Ti3NbC4 [Pmmm], under biaxial strain of +2.4% in the (001) plane by PET-OMAD-S (machine-learned potential) => V/N 10.5 A^3/atom
Si3As4 [I-43d] by DFT-LDA (remark: without LO-TO splitting) => highest-frequency Γ mode without LO–TO splitting 392 cm⁻¹
YGaLa2O6 [R-3] by r²SCAN => V/N 13.6 A^3/atom
PbAs2S4 [Pnma] by DFT-LDA => electron band mass 0.25 m_0
CsCl-type LiPd by r²SCAN => V/N 13.0 A^3/atom [observed: volume 13.19 Å³/atom (diffraction)]
RuCoPdSi6 [I4mm], +3.6% biaxial strain in the (110) plane, other dimensions held by GGA-PBE => near-Fermi-level density of states (DOS, window half-width ≈ 0.2 eV) 0.439 states/eV per atom, strain energy 35.23 meV per atom, average of the two in-plane principal stresses (tension taken as positive) 9.872 GPa
PdPt5Ge2Si [Pm] by DFT-LDA => near-Fermi-level density of states (DOS, window half-width ≈ 0.2 eV) 0.234 states/eV per atom
Pt2Ge [P63/mmc], at 4.5 GPa by r²SCAN => near-Fermi-level density of states (DOS, window half-width ≈ 0.2 eV) 0.452 states/eV per atom
ordered Ga0.5Al0.5Sb [P-4m2] by GGA-PBEsol => single-crystal elastic constant C33 80.46 GPa, single-crystal elastic constant C44 37.87 GPa, ν (Hill average) 0.262, hardness (Vickers, empirical estimate) 4.538 GPa, speed of sound (longitudinal, polycrystalline) 4.370 km/s, S-wave velocity of the polycrystalline material 2.482 km/s [observed: Ga0.5Al0.5Sb (alloy, F-43m): Knoop hardness 335 kgf/mm² (polycrystal)]
ordered Sn0.5Ge0.5S [Pmn21] by rVV10 => lowest ω_opt(Γ) (< 0 if imaginary) 40.09 cm⁻¹
NbMo3N4 [C2/m] by GGA-PBEsol => V/N 10.0 A^3/atom
anatase titanium dioxide, biaxially strained by +3% in the (001) plane, cell otherwise fixed by GGA-PBE (remark: without LO-TO splitting) => highest-frequency Γ mode without LO–TO splitting 530 cm⁻¹ [observed: unstrained TiO2 (anatase, I41/amd): highest zone-centre phonon 639 cm⁻¹ (powder, Raman)]
calcium fluoride [Pmc21] by GGA-PBE => V/N 14.7 A^3/atom [observed: CaF2 (Fm-3m): volume 13.58 Å³/atom (diffraction)]
Zn7S4Se3 [R3m], +0.8% biaxial strain in the (0001) plane by GGA-PBEsol => directionally averaged hole effective mass (harmonic mean) 0.353 m_0, strain energy 1.006 meV per atom, average of the two in-plane principal stresses (tension taken as positive) 1.129 GPa
Ba4Te3Se [Pm-3m] by MACE-MPA-0 (machine-learned potential) => formation enthalpy -1.85 eV atom⁻¹
Ga3PAsSb [P3m1], -0.75% biaxial strain in the (0001) plane by GGA-PBEsol => calculated bandgap energy 0.00 eV
manganese disulfide [Pnnm], under biaxial strain of +1.5% in the (001) plane by GGA-PBE (remark: doubtful) => near-Fermi-level density of states (DOS, window half-width ≈ 0.2 eV) 0.289 states/eV per atom
SiSn [P63/mmc] by GGA-PBEsol => unit-cell parameter a 4.236 Å, cell parameter along the c axis 13.80 Å, D_calc 4.545 g/cm³, mean nearest-neighbor separation 2.467 Å
Pb2TeSeO6 [Pm], same cell size and shape as Ba2TeSeO6 by GGA-PBEsol => directionally averaged hole effective mass (harmonic mean) 0.953 m_0
Zn2AgAuLi2 [P-6m2] by rSCAN (remark: doubtful: it includes the strain energy of another functional's geometry) => formation enthalpy -0.28 eV atom⁻¹
iron monosilicide [P63/mmc], starting from the wurtzite structure by GGA-PBE => magnetization M 0.00 Bohr magnetons per atom [observed: FeSi (phase not stated): saturation moment per atom 0.1 μB (5 K, disordered alloy, per Fe atom, magnetisation measurements)]
zinc-blende indium phosphide, -1% [110] uniaxial strain by Vashishta (force field) => strain energy 0.666 meV per atom, stress along the uniaxial loading direction (positive for tension) -0.845 GPa
NbTa6C7 [R-3m], under biaxial strain of -1% in the (0001) plane by GGA-PBEsol => unit-cell parameter a 3.111 Å, cell parameter along the c axis 54.27 Å, D_calc 13.83 g/cm³, mean nearest-neighbor separation 2.210 Å, shortest Ta–neighbor distance in the first coordination shell 2.203 Å, maximum first-shell bond length around tantalum 2.215 Å
aluminum chloride [C2/m], P = 4 GPa by GW (G0W0 from PBE) => calculated bandgap energy 7.38 eV